Simulation summary

At the r²SCAN+rVV10 level, NaMgSb (#216) shows a bulk elastic modulus of 36 GPa.

According to r2SCAN, Pd5AlTe2 (#139) has a bulk elastic modulus of 51 GPa.

At the r2SCAN level, Gd6O(CO3)6(OH)4 (P3) shows a bulk elastic modulus of 108 GPa.

According to r²SCAN+rVV10, GaAl4N5 (#186) has a bulk elastic modulus of 210 GPa.

At the r2SCAN level, Ni4Cu7Ga (#173) shows a bulk elastic modulus of 180 GPa.

According to r2SCAN, Sr4Ca6(O2)(PO4)6 (#147) has a bulk elastic modulus of 88 GPa.

At the r2SCAN level, MgAlSiN3 (Cc) shows a bulk elastic modulus of 195 GPa.

According to PBEsol, Pt6Sn5 (#15) has a bulk elastic modulus of 154 GPa.

At the r²SCAN+rVV10 level, Li4HgCdSn2S8 (#1) shows a bulk elastic modulus of 22 GPa.

At the r2SCAN level, Sc8C4N (#166) shows a bulk elastic modulus of 111 GPa.

At the r²SCAN+rVV10 level, NaInTe2 (#122) shows a bulk elastic modulus of 20 GPa.

According to r2SCAN, NaTiSi2O6 (C2/c) has a bulk elastic modulus of 113 GPa. Measurements on it find a bulk modulus of 115.9 GPa (single crystal, high-pressure single-crystal X-ray diffraction).

According to r²SCAN+rVV10, Li2MgB4C4 (#13) has a bulk elastic modulus of 163 GPa.

At the r2SCAN level, Ba2Sr2CuAsS3 (#194) shows a bulk elastic modulus of 52 GPa.

According to r2SCAN, Mn8Co6Si4Bi5 (#65) has a bulk elastic modulus of 74 GPa.

At the r2SCAN level, ThPd4Pt8 (I4/mmm) shows a bulk elastic modulus of 205 GPa.

At the r2SCAN level, Sc3Zr6C8 (#146) shows a bulk elastic modulus of 173 GPa.

At the r²SCAN+rVV10 level, (H3O)Cd(HCl)I2Cl (C2/m) shows a bulk elastic modulus of 12 GPa.

At the r2SCAN level, ZrRu6AlC2 (P4/mmm) shows a bulk elastic modulus of 274 GPa.

According to r2SCAN, Ba2SrVO4N (#14) has a bulk elastic modulus of 78 GPa.

According to r2SCAN, LiDyOF2 (#63) has a bulk elastic modulus of 90 GPa.

At the r2SCAN level, Mn3AlC (Pnma) shows a bulk elastic modulus of 142 GPa.

At the r2SCAN level, Zr2AuC (#194) shows a bulk elastic modulus of 154 GPa.

At the r2SCAN level, Ti2WOs3 (#164) shows a bulk elastic modulus of 294 GPa.

At the r²SCAN+rVV10 level, TlCdCl3 (#62) shows a bulk elastic modulus of 38 GPa.

At the r2SCAN level, Zr3SnC (#221) shows a bulk elastic modulus of 140 GPa.

According to r2SCAN, Mg7Sn9F48 (#148) has a bulk elastic modulus of 20 GPa.

At the r²SCAN+rVV10 level, Zr2O2SeS (P4/nmm) shows a bulk elastic modulus of 165 GPa.

At the r2SCAN level, LaPtSi (#109) shows a bulk elastic modulus of 115 GPa.

At the r2SCAN level, Sr2La2CuO2N2 (#139) shows a bulk elastic modulus of 106 GPa.

At the r²SCAN+rVV10 level, KBa2MgMn4As5 (#99) shows a bulk elastic modulus of 45 GPa.

At the r²SCAN+rVV10 level, Cu3Ga3Te4Se2 (#5) shows a bulk elastic modulus of 62 GPa.